Simulation summary

PET-OMAD-S (machine-learned potential) predicts that ordered Mg0.5Zn0.5S0.5Se0.5 (R3m, no. 160) (remark: without LO-TO splitting) has an ω_max(Γ) of 346 1/cm.

As measured, TiO2 (I41/amd) has a highest zone-centre phonon of 639 cm⁻¹ (anatase, powder, Raman). LDA predicts that anatase TiO2 (I41/amd) (remark: without LO-TO splitting) has an ω_max(Γ) of 650 1/cm.